In experiments on PbS (Fm-3m), the volume is 26.06 Å³/atom (250 K, diffraction). AM05 predicts that galena (PbS) (Fm-3m) has a volume per atom of 26.4 A^3/atom.

GGA-PBE gives ordered W$_{0.875}$Mo$_{0.125}$ (P$\bar{4}$m2) (uniaxial strain ∥ [001]: -1.6%) a volume per atom of 16.2 A^3/atom.

GGA-PBEsol predicts that half-Heusler PtSbSc has a volume per atom of 20.9 A^3/atom.

PBE+D3(BJ) gives W3MoS2Se6 (Pm) (+1.5% uniaxial strain along [010]) a volume per atom of 19.4 A^3/atom.

GGA-PBE gives AuCuNiSn (Pmn21) (+0.5% uniaxial strain along [001]) a volume per atom of 15.6 A^3/atom.

Experiment gives GeO2 (P42/mnm) a volume of 9.23 Å³/atom (diffraction). PET-OMat-S (machine-learned potential) predicts that β-quartz GeO$_2$ has a volume per atom of 16.8 A^3/atom.

PET-MAD-S 1.6 (machine-learned potential) predicts that cubic AgCl$_6$Rb$_2$Sb ((111)-plane biaxial strain: -1.2%) has a volume per atom of 29.7 A^3/atom.

GGA-PBE predicts that O$_8$Si$_3$Zr (P3) (remark: doubtful) has a volume per atom of 18.9 A^3/atom.

GGA-PBEsol predicts that cobalt palladium nickel germanide (CoPd$_2$NiGe$_4$) (Pm) has a volume per atom of 14.4 A^3/atom.

r²SCAN gives CHf$_2$N (P4/mmm) a volume per atom of 11.9 A^3/atom.

Measurements on In2O3 (R-3c) find a volume of 12.61 Å³/atom (diffraction). RPBE+D3 gives corundum-type In2O3 (R-3c) a volume per atom of 13.4 A^3/atom.

MS2 gives AlCuFN (P3m1) a volume per atom of 11.8 A^3/atom.

SevenNet-0 (machine-learned potential) gives intermetallic Cu$_3$Al (Pmmm) a volume per atom of 12.5 A^3/atom.

GGA-PBE gives tin hafnium oxide (SnHf$_3$O$_8$) (Cmmm) a volume per atom of 12.7 A^3/atom.

Experimentally, F2Ni (P42/mnm) has a volume of 11.11 Å³/atom (diffraction). GGA-PBEsol gives rutile F$_2$Ni a volume per atom of 10.9 A^3/atom.

PET-OMat-S (machine-learned potential) predicts that cadmium lead telluride (Cd$_3$PbTe$_4$) (Amm2) has a volume per atom of 39.4 A^3/atom.